Calculated properties

We ran DFT-PBEsol on YMnFeSi2 (space group F222, no. 22) (at 3 GPa) and found that its net spin moment is 0.51 μB/atom.
We ran DFT (LDA) on InBr (space group Cmcm, no. 63) (-3% biaxial strain parallel to (010)) and found that its mean atomic volume is 28.2 Å3/atom. Experimentally, unstrained InBr (Cmcm) has a volume of 32.67 Å³/atom (diffraction).